Computed values

YAl3O6 in No. 146 by MACE-MPA-0 (machine-learned potential) => lowest Γ-point phonon frequency excluding acoustic modes (imaginary reported as negative) 160.4 cm-1
GaSbTe3, atomically thin sheet by RPBE => computed bandgap 0.00 eV
Mo2S3Te in P3m1 by PBE+D3(BJ) => heat of formation -0.78 eV atom⁻¹
MnCoPt in I4mm, +1% biaxial strain in the (100) plane by DFT-PBEsol => mean atomic volume 12.6 Å³ per atom
TaWC2 in No. 166 by DFT-PBE => density of states N(E) averaged over approximately E_F ± 0.2 eV 0.380 states/eV per atom, average Fermi velocity 7.353 10⁵ m/s
HfSi in Cmmm by DFT-r2SCAN => density of states N(E) averaged over approximately E_F ± 0.2 eV 0.423 states/eV per atom, average Fermi velocity 5.420 10⁵ m/s
Ge4STe3 in No. 6, -1% [001] uniaxial strain by rev-vdW-DF2 (remark: doubtful: the gap is so narrow that the bands may be inverted) => m_e* 0.17 m_e
Ni2In3 in P-3m1, -1% biaxial strain in the (0001) plane by r2SCAN+rVV10 => density of states N(E) averaged over approximately E_F ± 0.2 eV 0.323 states/eV per atom
cubic hafnium oxide in No. 225, pressurized to 9 GPa by PET-OMat-S (machine-learned potential) => mean atomic volume 10.5 Å³ per atom; vs measured: HfO2 (Fm-3m) at ambient pressure: volume 11.15 Å³/atom (diffraction)
Li2TaPO6 in No. 83 by PET-OMat-S (machine-learned potential) (remark: without LO-TO splitting) => top zone-centre optical mode 925 cm-1
Fe7Co in No. 229, -1% [110] uniaxial strain by DFT-PBE => density 8.179 g/cm3, average nearest-neighbor distance ⟨d_NN⟩ 2.448 Å, shortest Fe–neighbor distance in the first coordination shell 2.448 Å, distance from Fe to its farthest first-shell neighbor 2.466 Å, average lateral strain 0.289 %
SrPbP in No. 187 by SCAN => density of states N(E) averaged over approximately E_F ± 0.2 eV 0.276 states/eV per atom, average Fermi velocity 7.449 10⁵ m/s
CaPbTe2 in No. 123, biaxially strained by +0.8% in the (001) plane by TPSS => computed bandgap 1.11 eV
SnGe3 in No. 156, biaxially strained by -0.8% in the (0001) plane by GFN1-xTB (tight binding) => strain-induced change in total energy 1.198 meV/atom, half-trace of the in-plane stress tensor (compression negative) -0.917 GPa
nickel trialuminide in No. 139 by MACE-MPA-0 (machine-learned potential) => mean atomic volume 13.9 Å³ per atom
BaPbZr2O6 in Cm by DFT-PBEsol (remark: without LO-TO splitting) => top zone-centre optical mode 718 cm-1